Simulation summary

Calculations on cubic AlCoFe₂ (space group F4̄3m, cubic) with r²SCAN (remark: doubtful) yield a bulk modulus B of 165 GPa.

Calculations on hexagonal Lu₂O₃ with HSE06 yield an elastic stiffness c44 of 88.33 GPa, a Poisson's ratio (Voigt–Reuss–Hill average) of 0.368, a polycrystalline longitudinal sound velocity of 4.658 km/s, a polycrystalline transverse sound velocity of 2.128 km/s and an elastic Debye temperature θD of 305.3 K. In the lab, Lu2O3 (Ia-3) shows a Poisson's ratio of 0.287 (polycrystal, 95.7% dense, 293 K, sonic resonance). In the lab, Lu2O3 (Mn2O3 type, Ia-3) shows a longitudinal speed of sound of 5.073 km/s (polycrystal, 293 K, 96% dense, resonance), a transverse speed of sound of 2.772 km/s (polycrystal, 293 K, 96% dense, resonance) and a Debye temperature of 376.1 K (polycrystal, 293 K, from elastic constants, 96% dense).

Calculations on a germanium-for-aluminum substitution (4-fold site) in orthorhombic Al₃ZnAg₄La₂ (space group C222, orthorhombic) (substituted fraction x = 1/9) with optB88-vdW yield a density of states N(E) averaged over approximately EF ± 0.4 eV of 0.629 states/eV per atom.

Calculations on the (010) facet of monoclinic YLaO₄ (space group Cm, monoclinic) (7.9-Å-thick slab) with r²SCAN yield a conduction band minimum below the vacuum level of 0.8 eV.